Crystal	Space group	System	Functional	Result	measured
intermetallic MgCuAgZn$_6$	Cm, No. 8	-	HSE06 hybrid DFT	calculated band gap 0.00 eV	-
BiOF	R$\bar{3}$m, No. 166	pressurized to 6 GPa	HSE06 hybrid DFT	calculated band gap 4.15 eV	BiOF (P4/nmm) at ambient pressure: band gap = 3.93 eV (powder, diffuse reflectance)
CaNiO$_2$ (calcium nickel oxide)	P4/mmm, No. 123	pressurized to 4 GPa	r2SCAN meta-GGA	volume 11.0 Å³ per atom	-
Ti$_4$NbN$_4$ (titanium niobium nitride)	I4/m, No. 87	-	MACE-MPA-0 (machine-learned potential)	lowest optical phonon at the zone centre (negative if imaginary) 132.9 cm⁻¹	-
VWRu$_2$Ni$_4$Si$_{10}$	C2, No. 5	-	HSE06 hybrid DFT	calculated band gap 0.00 eV	-
Hg$_2$MgSTe$_2$	I$\bar{4}$m2, No. 119	biaxial ε$_∥$ = -1%, (110) plane	B3PW91	calculated smallest direct gap 1.262 eV	-
LaYP$_2$ (lanthanum yttrium phosphide)	R$\bar{3}$m, No. 166	-	DFT (PBEsol)	calculated band gap 0.00 eV	-
K5BiO5	C2/m	-	DFT (PBEsol)	volume 18.8 Å³ per atom	-